formula, space group, case, method, remark, result, experimental value
Au1 Ba1 Si1, P6_3/mmc, -, DFT-r2SCAN, -, bulk modulus B_0 61 GPa, -
Al6 Ba3 F2 In6 O32 Si6, P-1, -, DFT-r2SCAN, -, net magnetization 0.00 μ_B/atom, -
(001) B7 V3 surface, C2/m, -, DFT-r2SCAN, -, surface formation energy 1.59 J/m^2, -
In1 Mn2 N1, P4/nmm, -, DFT-r2SCAN, -, maximum local magnetic moment 3.44 Bohr magnetons; magnetisation μ_0M 0.00 T; absolute value of the spin polarization at E_F 0.00 %; energetic preference for ferromagnetism over the lowest-lying alternative ordering -241 meV per magnetic atom, -
Cu8Mo3O16(SO4), Pm, -, DFT-HSE06, -, calculated bandgap 3.15 eV, -
H2 K2 N1, C2, -, r2SCAN+rVV10, -, density 1.19 g/cm³; E_compound − E_competing phases 46 meV/atom; E_coh 2.58 eV/atom; density of states at the Fermi level 0.18 per eV per atom, -
Ni2Zn2Ge, P-3m1, -, DFT-r2SCAN, -, V/N 13.4 Å^3/atom, -
Al2 B1 Be3 Cu3 Hg3 Te12, I-4, -, DFT-r2SCAN, -, calculated bandgap 0.75 eV, -
Bi4 Hg3 Sb2, P-1, -, r2SCAN+rVV10, -, net magnetization 0.00 μ_B/atom, -
Nb3S4, Pnnm, (111) surface, r2SCAN+rVV10, -, surface formation energy 1.46 J/m^2, -
Ba9 La2 S12, C2/m, -, r2SCAN+rVV10, -, net magnetization 0.00 μ_B/atom, -
orthorhombic strontium metaplumbate, -, -, DFT-HSE06, -, calculated smallest direct gap 1.41 eV; calculated energy gap including spin-orbit interaction 1.40 eV; density 7.82 g/cm³; E_compound − E_competing phases -8 meV/atom, "band gap 1.76 eV (optical), density 7.79 g/cm³ (orthorhombic distorted perovskite)"
Hf1 Li1 S8 W3, P6_3/mmc, face: (0 0 1), DFT-r2SCAN, -, average surface energy γ_avg of the Wulff particle 0.42 J/m^2; percentage of total facet area from the dominant form in the equilibrium morphology 68 %; flatness of the Wulff polyhedron 4.77; equilibrium crystal shape (ECS) elongation 1; sphericity of the Wulff shape 0.64; energy of formation for a particle 5 nanometres in size -1.002 eV/atom, -
As2 Cs4 S2 Zn3, C2/m, -, HSE06+D3, -, calculated bandgap 2.32 eV, -
Ga1 La8 O32 Ta6 Tc1, P1, -, r2SCANh, -, ΔE_f -3.28 eV/atom, -
ε-titanium(II) oxide, -, -, DFT-PBEsol, -, bulk modulus B_0 238 GPa, -
Pb2HfO6, Pbcn, (311) surface, DFT-r2SCAN, -, surface formation energy 1.14 J/m^2, -
Na2MgSiTe4, I-4, -, r2SCAN+rVV10, -, net magnetization 0.00 μ_B/atom, -
Hf2Ir2SnTe, P-4m2, -, r2SCAN+rVV10, -, V/N 20.7 Å^3/atom, -
(113) N24 Si7 Sn5 Zn12 surface, P1, -, DFT-r2SCAN, may be polar, surface formation energy 1.89 J/m^2, -
Hf1 Li1 N6 Na1 Zr3, P3_112, -, DFT-PBEsol, -, rigidity modulus 132 GPa; tensile modulus 319 GPa, -
Ac3Si6N11, P4bm, -, DFT-r2SCAN, -, rigidity modulus 106 GPa; tensile modulus 262 GPa, -
LaAlN2, P3121, (02-21) surface, DFT-r2SCAN, may be polar, surface formation energy 1.78 J/m^2, -
Ga5 O12 Rh1 Sc2, P-1, -, DFT-HSE06, -, calculated bandgap 3.68 eV, -